Simulation summary

- ZrNI (space group R3̄m), freestanding sheet, 2 layers thick: optB88-vdW mean electron mass 0.61 electron masses
- AlGa₃N₄ (space group Cm), (010) surface plane, 6.3 Å thin film: LDA computed smallest direct gap 2.147 eV [experimental value: AlGa3N4 (alloy, P63mc): band gap 3.95 eV (film, 106 nm, 300 K, spectroscopic ellipsometry)]
- Nb₃AsP₂ (space group Imm2): PET-OMat-S (machine-learned potential) (remark: without LO-TO splitting) top optical phonon 395 cm⁻¹
- TiSSe (space group P3m1), freestanding sheet, 2 layers thick: LDA density of states within about 0.2 eV of the Fermi level 0.262 states/eV per atom
- Sn₂GeSiO₈ (space group P2), Al_Ge, 1/4 substitution: PBEsol lattice constant a 4.506 Å, lattice constant b 5.465 Å, lattice constant c 4.923 Å, mean distance from the doped site to its 6 nearest neighbours 1.900 Å, change in volume per atom -0.033 %
- W2Mo (space group C2/m), (100) surface, 9.5 Å film: r2SCAN+rVV10 (remark: doubtful: it includes the strain energy of another functional's geometry) surface energy 4.26 J/m²
- TiO2(B) (space group C2/m), (100) surface, 11.7 Å film: HSE06 electron affinity 4.23 eV [experimental value: TiO2 (rutile, P42/mnm): electron affinity 3.9 eV (approximate)]
- SnPbO₂ (space group P4/nmm), freestanding sheet, 4 layers thick: rev-vdW-DF2 mean distance to the nearest neighbour 2.279 Å, height between the outermost atoms 17.62 Å, mean spacing of the layers 5.096 Å